r²SCAN run on LaCu₄Si₂ (space group Cmmm), (041) face finished: workfunction = 3.88 eV
r²SCAN run on Pd₂Ag₄Zn (space group I4/mmm) finished: V/N = 16.0 Å3/atom
HSE run on Mg2HfO4 (space group P4122) finished: calculated direct band gap = 6.52 eV, mass density = 5.90 g/cc, signed distance to the hull of all other phases (positive above) = 37 meV atom⁻¹
r2SCAN+rVV10 run on CsCu₂VSe₄ (space group Ama2) finished: formation enthalpy = -0.85 eV atom⁻¹
a search for other structures (r2SCAN+rVV10, from learned potentials' guesses) run on Zr₅Ge₂Te₂ (space group Cmce) finished: energy of the lowest competing structure found in a search relative to this crystal = -1 meV atom⁻¹
HSE run on Ca₇ZnV₈O₁₆ (space group C2/m) finished: formation enthalpy = -2.62 eV atom⁻¹
r2SCAN+rVV10 run on Sr₄PtO₆ (space group R3̄c), (112̄0) face finished: ionization energy = 3.30 eV
r²SCAN run on NiAs-type AlP (space group P6₃/mmc) finished: formation enthalpy = -0.44 eV atom⁻¹ [experiment: AlP (F-43m): formation enthalpy = -166.5 kJ/mol, or -0.8628 eV/atom (single crystal, 298 K)]
r2SCAN+rVV10 run on Sr₃AlAs₃ (space group Cmce) finished: V/N = 28.4 Å3/atom [experiment: volume = 28.48 Å³/atom (200 K, diffraction)]
r²SCAN run on Ir₈C (space group Fm3̄m), no spin finished: mass density = 21.16 g/cc, atomization energy per atom = 6.85 eV atom⁻¹, total density of states (TDOS) at E_F = 0.962 per eV per atom
r²SCAN run on Y2Ge2O7 (space group P43212) finished: mass density = 5.01 g/cc, signed distance to the hull of all other phases (positive above) = 8 meV atom⁻¹, atomization energy per atom = 6.11 eV atom⁻¹
r²SCAN run on CeIrZn₂ (space group Cmcm) finished: V/N = 18.6 Å3/atom
r²SCAN run on Mg4Ti5MoO16 (space group P1), (001) surface (remark: may be polar) finished: surface energy γ = 0.92 J/m2
r²SCAN run on CdAl₂GeN₄ (space group Pmn2₁) finished: calculated bandgap energy = 2.57 eV
r2SCAN+rVV10 run on Heusler YbAu₂In, (211) face finished: surface energy γ = 1.19 J/m2
r2SCAN+rVV10 run on HgCdSbBr (space group Pmma) finished: net magnetic moment μ = 0.00 Bohr magnetons per atom
the study of a defect (r2SCAN+rVV10, along one configuration coordinate) run on Cd2Zn2TeSe3 (space group C2), Bi on Te's site finished: full width at half height of the defect luminescence band at 300 K = 0.28 eV, total Huang-Rhys (HR) factor of the defect centre = 14.1
r²SCAN run on Cr₂Ru (space group Fd3̄m), (110) face finished: surface energy γ = 2.75 J/m2
r2SCAN, for its lowest face run on Mn₂B₃ (space group Cmcm) finished: E_surf = 1.89 J/m2, work function Φ = 4.82 eV
r2SCAN+U run on V2O3 (space group C2/c), neutral V vacancy, V-rich finished: energy of formation = 4.01 eV
r²SCAN run on ThCu₃ (space group Pmmn) finished: net magnetic moment μ = 0.00 Bohr magnetons per atom
r²SCAN run on YInS₃ (space group P2₁/m) finished: mass density = 3.58 g/cc, signed distance to the hull of all other phases (positive above) = 52 meV atom⁻¹, atomization energy per atom = 4.61 eV atom⁻¹
RPBE run on DyAuGe (space group P6₃mc), (101̄2) face finished: RPBE ΔE_ads(*H) = -0.392 eV, CO adsorption energy using the revised PBE functional of Hammer, Hansen and Nørskov = -0.69 eV, ΔE_H* − ΔE_CO* from RPBE = 0.29 eV
r2SCAN, harmonic run on Ti2CuSi2 (space group P4/mbm) finished: min ω_opt(Γ) (r2SCAN, < 0 if imaginary) = 115 cm^-1, ω_max(Γ) (r2SCAN, no LO-TO splitting) = 502 cm^-1, softest cell-doubling zone-boundary phonon in r2SCAN (imaginary frequencies given as negative) = -54 cm^-1, largest-magnitude imaginary frequency in the r2SCAN phonon spectrum (shown as negative, 0 if none) = -54 cm^-1, highest frequency in the r²SCAN phonon dispersion = 502 cm^-1